Computed values

crystal; symmetry; case; experiment; method; remark; result
PbGeCSi; R3m; -; -; PBEsol; -; mean atomic volume 19.7 Å3/atom
PdCo5; P-6m2; Fe substitutional on Co (site 3 of 3), 5% Fe substitution; -; PBE; -; "density of states within about 0.4 eV of the Fermi energy 0.996 states/eV per atom; spin polarisation in the vicinity of the Fermi level -64.10 %; net spin magnetic moment per cell 35.88 μ_B; maximum site-projected spin moment 2.767 μ_B"
LuRu2Si2; I4/mmm; Ge substitutional on Si, 1-in-10 replacement; -; optB88-vdW; doubtful: it includes the strain energy of another functional's geometry; substitution energy 0.65 eV
MgZnO2; P3m1; N substitutional on O (next to 3 Mg and 1 Zn), 1-in-16 replacement; -; PBE; -; net spin magnetic moment per cell 1 μ_B
anti-CdCl2-type Cs2O; R-3m; (11-20) slab, 10.3 Å thick film; -; PBE; -; ionization energy 2.22 eV
AlGaH6; Imma; -; -; PBEsol; -; εs 13.1
Sc3AlN4; P-43m; neutral N-site vacancy, 32 atoms/cell; -; r2SCAN; -; "net spin magnetic moment per cell 1 μ_B; maximum site-projected spin moment 0.096 μ_B"
SrLaI4; -; (001) film, about 9 Å thick, with S for the outermost I; -; PBE; -; "mean nearest-neighbor separation 3.106 Å; z_max − z_min of the atomic positions 7.893 Å; shortest interatomic distance between a substituted site and the remainder of the film 2.568 Å"
Zn5Se4Te; R3m; -; -; PET-OMat-S (machine-learned potential); -; mean atomic volume 24.8 Å3/atom
TlGaTe2; I4/mcm; (101) slab, 7.9 Å thick film; -; HSE06@PBE; -; ionization energy 5.00 eV
MgCdZnO3; P3m1; Cu substitutional on Mg, biaxial ε∥ = -1% on (0001), doping level 1/4; -; PBE+D3; -; "net spin magnetic moment per cell 1.038 μ_B; maximum site-projected spin moment 0.592 μ_B"
AlGaN2; P3m1; (11-20) slab, 4.7 Å thick film; -; PBE0@PBE; -; calculated lowest direct bandgap 3.573 eV
Fe5Co2Ni3; P4/mmm; -; -; r2SCAN; doubtful: it includes the strain energy of another functional's geometry; heat of formation -0.04 eV per atom
Sc4AlInN6; C2/m; -; -; PBE; -; "cell length a 16.31 Å; cell length b 3.184 Å; c 5.521 Å"
bcc Nb; -; (110) slab, 7.0 Å thick film; work function = 4.63 eV ((110) face); PBE; -; work function 4.57 eV
Y2ScInN4; C2/m; -; -; HSE03; -; calculated E_gap 1.77 eV
Pt4Se5S3; -; 2D form; -; PBE; doubtful; ionization energy 5.80 eV
HfTiC2; R-3m; -; -; PBE; -; "cell length a 3.189 Å; c 15.54 Å"
BaFe2Al9; P6/mmm; neutral Al interstitial, 24-atom cell, from the pure elements; -; LDA; doubtful: it includes the strain energy of another functional's geometry; ΔEf 1.10 eV
Pb2ZrTiO6; Amm2; -; -; MACE-MPA-0+D3(BJ) (machine-learned potential); without LO-TO splitting; top zone-centre optical mode 780 cm^-1
Zr2S3Se; P3m1; neutral Se on the S site (site 3 of 3), 54-atom supercell, elemental reference states; -; r2SCAN+D3(BJ); -; ΔEf 0.50 eV
GeSb2S2Te2; R3m; sheet, 1 layer; -; rVV10; doubtful; ionization energy 6.42 eV
Hf2TiSnO8; P2; -; -; PBE+U; -; HfTiO4–HfSnO4 mixing energy (P2/c endmembers as reference) 9.630 meV per atom
PtSn4; Ccce; -; -; PET-MAD-S 1.6 (machine-learned potential); -; heat of formation -0.22 eV per atom